Simulation summary

GaF3 (Fd-3m) by r2SCAN meta-GGA => volume 15.9 Å³ per atom [measured: GaF3 (R-3c): volume = 11.77 Å³/atom (293 K, diffraction)]
SrSmO(BO3) (P-6m2) by r2SCAN meta-GGA => volume 14.1 Å³ per atom
LiCl (F-43m) by r2SCAN meta-GGA => volume 20.4 Å³ per atom [measured: LiCl (Fm-3m): volume = 17.00 Å³/atom (diffraction)]
Tl2Cu2Hf3Se8 (C2/m) by r2SCAN+rVV10 => volume 24.0 Å³ per atom
Ag3PbSeI3 (R3m) by r2SCAN meta-GGA => volume 33.0 Å³ per atom
RbSrIrH6 (F-43m) by r2SCAN meta-GGA => volume 13.8 Å³ per atom
KLaMgCl6 (P3) by r2SCAN+rVV10 => volume 23.4 Å³ per atom
Gd2Co3B6 (Cmmm) by r2SCAN meta-GGA => volume 10.6 Å³ per atom
HfRe2 (Fd-3m) by r2SCAN meta-GGA => volume 17.1 Å³ per atom
TeSe2 (C2/m) by optB86b-vdW => volume 27.1 Å³ per atom
MnF3 (C2/c) by r2SCAN+U => volume 12.7 Å³ per atom [measured: volume = 12.55 Å³/atom (diffraction)]
NaInBr2 (Cmcm) by optB86b-vdW => volume 29.6 Å³ per atom
InS (P63/mmc) by r2SCAN meta-GGA => volume 27.5 Å³ per atom [measured: InS (Pnnm): volume = 23.29 Å³/atom (diffraction)]
Ba2PbThO6 (R-3) by r2SCAN meta-GGA => volume 17.0 Å³ per atom
BaAu3Ga (P4/nmm) by r2SCAN meta-GGA => volume 23.7 Å³ per atom
RbBaAlF6 (P3m1) by r2SCAN meta-GGA => volume 14.1 Å³ per atom
Cs2NaGaSb2 (Ibam) by r2SCAN+rVV10 => volume 36.5 Å³ per atom
Mg2ZnWN4 (Pmn21) by DFT (PBEsol) => volume 12.6 Å³ per atom
ScPd2Be2Al (Cmmm) by r2SCAN meta-GGA => volume 14.2 Å³ per atom
Mo2Ni3Ga8 (I-43d) by r2SCAN meta-GGA => volume 15.6 Å³ per atom
orthorhombic CaTiO3 (Pnma) by r2SCAN+U => volume 11.2 Å³ per atom [measured: volume = 11.18 Å³/atom (298 K, diffraction)]
cubic SrTiO3 by r2SCAN meta-GGA => volume 11.9 Å³ per atom [measured: volume = 11.85 Å³/atom (diffraction)]
RaNi2As2 (I4/mmm) by r2SCAN meta-GGA => volume 21.1 Å³ per atom
orthorhombic PdSn by r2SCAN+rVV10 => volume 19.2 Å³ per atom [measured: volume = 18.74 Å³/atom (diffraction)]
ReSeS (F-43m) by r2SCAN+rVV10 => volume 18.7 Å³ per atom
Na2TlAs (Fm-3m) by r2SCAN meta-GGA => volume 23.7 Å³ per atom
Rb2PdSe2 (Immm) by r2SCAN+rVV10 => volume 28.8 Å³ per atom
Be2TaN3 (P-3m1) by r2SCAN meta-GGA => volume 9.2 Å³ per atom
MgTl2Bi (P4/mmm) by r2SCAN meta-GGA => volume 28.7 Å³ per atom
Ba2HfS4 (I4/mmm) by r2SCAN meta-GGA => volume 27.6 Å³ per atom
La2GeI2 (P-3m1) by DFT (PBE) => volume 41.3 Å³ per atom [measured: volume = 37.29 Å³/atom (diffraction)]
LiMo6S8 (R-3) by r2SCAN meta-GGA => volume 18.2 Å³ per atom